First-principles data

RbSbO₃ (Cmmm, #65) by QSGW → theoretical band gap 3.36 eV
Cu₂HgSI₂ (Cmc2₁, #36) by HSEsol → theoretical band gap 1.83 eV
Mn3OsN (Pm-3m) by r2SCAN → theoretical band gap 0.00 eV
K2CuAlSb2 (Pmma), no spin by PBE → theoretical band gap 0.00 eV
MgP₂N₄ (I4̄, #82) by HSE06 → theoretical band gap 5.45 eV
Sm₇Cd₆Si₂ (Cmmm, #65) by r2SCAN (remark: 4f levels left out) → theoretical band gap 0.00 eV
NbGeSb (P4/nmm) by HSE06 → theoretical band gap 0.00 eV
Cu₂MgO₂ (P4₁2₁2, #92) by r2SCAN → theoretical band gap 1.24 eV
CsBSe₃ (P2₁/c, #14) by HSE06 → theoretical band gap 2.64 eV
Li₆NBr₃ (P2₁/c, #14) by r2SCAN → theoretical band gap 2.89 eV
Al₃SbSe₄ (P2₁/m, #11) by r2SCAN+rVV10 → theoretical band gap 1.35 eV
Tl2Cd3Se4 (C2/c) by r2SCAN+rVV10 → theoretical band gap 1.78 eV
PtSiS (P2₁/c, #14) by r2SCANh → theoretical band gap 1.73 eV
GdPt₂ (P6₃/mmc, #194) by r2SCAN → theoretical band gap 0.00 eV
Ba4(Se2)(HF2)2F4 (I4/mmm) by r2SCAN+rVV10 → theoretical band gap 1.82 eV
AgPbSeF (P4/nmm, #129) by HSE06 with spin-orbit coupling → theoretical band gap 1.82 eV
NaCaSb (F4̄3m, #216), start: r²SCAN by GW (G0W0 from r2SCAN) → theoretical band gap 2.73 eV
CsAg₅Te₃ (P4₂/mnm, #136) by HSE06 → theoretical band gap 0.54 eV
Tl₃NbS₄ (I4̄3m, #217) by r2SCAN+rVV10 → theoretical band gap 2.60 eV [expt.: optical gap = 2.5 eV (optical transmittance edge)]
ZnOs₂O₆ (P4₂/mnm, #136), without spin polarization by r2SCAN → theoretical band gap 0.00 eV
Na2CaS2 (Pbcn) by HSE06 → theoretical band gap 3.77 eV
orthorhombic lanthanum scandate (Pnma, #62) by DD-r2SCANH with spin-orbit coupling → theoretical band gap 6.64 eV [expt.: band gap = 6.0 eV (onset of optical conductivity)]
P2TeSBr4 (P1) by r2SCAN+D4 → theoretical band gap 1.96 eV
TiVF6 (P312) by HSE06 → theoretical band gap 1.77 eV